Calculated properties

- Mn3Fe4P (space group Im-3m, No. 229): r2SCAN density 7.62 g/cm3, ΔE vs. competing phases 294 meV atom⁻¹, E_coh per atom 3.88 eV atom⁻¹, N(EF) 0.71 per eV per atom
- SrP2O6 (space group C2, No. 5), compare: structure: PBEsol against the same structure PBEsol energy relative to the lower-energy structure in its trial report 43 meV atom⁻¹
- V3Al (space group Fm-3m, No. 225): r2SCAN volume 14 Å³/atom
- RbAuF4 (space group I4/mcm, No. 140): HSE06 calculated Eg^dir 4.74 eV
- VCuZn2Ga2 (space group C2/m, No. 12): r2SCAN K0 106 GPa
- KPt2Zn2 (space group P-3m1, No. 164): r2SCAN K0 40 GPa
- Cu2MgZrO4 (space group C2/m): an optimally tuned hybrid (PBE-based) SR exact-exchange weight from optimal tuning 26.0 %, second central moment of the Wannier function used in the tuning procedure 1.16 Å²
- MnVCl6 (space group Fdd2, No. 43): PBE largest local moment 3.76 μB, μ_0M_s 0.00 T, energy advantage of parallel spin alignment over the best alternative arrangement -1 meV per magnetic atom
- LiBaI3 (space group Cmcm, No. 63): r2SCAN density 4.70 g/cm3, E_coh per atom 3.28 eV atom⁻¹
- Ra2NiPoO6 (space group R-3m, No. 166): r2SCAN+U largest local moment 1.64 μB, μ_0M_s 0.00 T, energy advantage of parallel spin alignment over the best alternative arrangement -42.2 meV per magnetic atom
- orthorhombic FeSe2: PBE volume 17 Å³/atom [observed: volume = 16.61 Å³/atom (diffraction)]
- KYO2 (space group R-3m, No. 166): r2SCAN+rVV10 volume 16 Å³/atom